orthorhombic BaCu2SnSe4 (copper barium tin selenide) in Ama2
functional: DD-RSH-CAM with spin-orbit coupling
computed band-gap energy: 1.99 eV
experiment: band gap 1.72 eV (orthorhombic)

orthorhombic Na3BeAlSi2O8 in P2_12_12
functional: r2SCAN
computed band-gap energy: 5.08 eV

monoclinic InAsTe3 in C2/m
functional: HSE06
computed band-gap energy: 0.30 eV

monoclinic Cs3Bi7Se12 in Cm
functional: HSE06
computed band-gap energy: 1.14 eV

orthorhombic CrO(PO4) in Pnma
functional: HSE06
computed band-gap energy: 3.14 eV

monoclinic Bi4O5I2 in P2_1/c
functional: DD-r2SCANH with spin-orbit coupling
computed band-gap energy: 3.13 eV
experiment: Bi4O5I2 (monoclinic, P21): optical gap 2.18 eV (previously reported value)

monoclinic Ge(TeO3)2 in P2_1/c
functional: HSE06
computed band-gap energy: 5.38 eV

tetragonal Rb4OCl2 in I-42d
functional: HSE06
computed band-gap energy: 2.97 eV

rhombohedral Sc2MnCo3 in R-3m
functional: revTPSS
computed band-gap energy: 0.00 eV

orthorhombic Ta3O7F in Cmm2
functional: HSE06
computed band-gap energy: 3.89 eV

AuCd3 in P63cm
functional: r2SCAN
computed band-gap energy: 0.00 eV

orthorhombic MgInCrS4 in Imma
functional: HSE06
computed band-gap energy: 2.49 eV

tetragonal ordered ZnTe0.25Se0.75 in I-42m
functional: HSE06
computed band-gap energy: 2.17 eV

rhombohedral ordered HgTe0.8Se0.2 in R3m
functional: HSE06
computed band-gap energy: 0.00 eV

tetragonal Sc2UO6 in P4_2/mnm
functional: HSE06
computed band-gap energy: 3.91 eV

Ca4Ti3O10 in Pbca
functional: r2SCAN+U+rVV10
computed band-gap energy: 3.02 eV

Hf2TiO6 in P21/c
functional: r2SCAN0
computed band-gap energy: 5.78 eV

chalcopyrite silver aluminium telluride
functional: r2SCAN+rVV10
computed band-gap energy: 1.71 eV
experiment: band gap 2.3 eV

orthorhombic Li2Cd5O5 in Amm2
functional: HSE06
computed band-gap energy: 0.00 eV

monoclinic TlUO2(HSeO3)(SeO3) in P2_1/c
functional: HSE06
computed band-gap energy: 3.86 eV

orthorhombic Ba3Al2P4 in Pnma
functional: HSEsol
computed band-gap energy: 1.89 eV

HfSeS in P3m1
functional: HSE06+D3
computed band-gap energy: 1.27 eV

tetragonal AcOCl (actinium oxychloride) in P4/nmm
functional: HSE06
computed band-gap energy: 5.79 eV

CrPSe3 in C2/m
functional: HSE06
computed band-gap energy: 0.48 eV

BaGeTeO6 in P312
functional: HSE06
computed band-gap energy: 5.08 eV

FeB2 in Pnma
functional: HSE06
computed band-gap energy: 1.17 eV

half-Heusler MgNiSb
functional: r2SCAN
computed band-gap energy: 0.00 eV

monoclinic Li2Ti4O9 in C2/m
functional: r2SCANh
computed band-gap energy: 4.55 eV

orthorhombic LiSi2N3 in Cmc2_1
functional: HSE06
computed band-gap energy: 6.50 eV
experiment: optical gap 6.4 eV (the energy of exciton creation, at an unstated temperature, by diffuse reflectance)

kesterite Cu2BeSnSe4
functional: HSE06
computed band-gap energy: 1.23 eV

hexagonal Mo2Ga2C in P6_3/mmc
functional: r2SCAN
computed band-gap energy: 0.00 eV
experiment: band gap 0 eV (metallic, no gap)

hexagonal GdTa7O19 in P-6c2
functional: HSE06
computed band-gap energy: 4.80 eV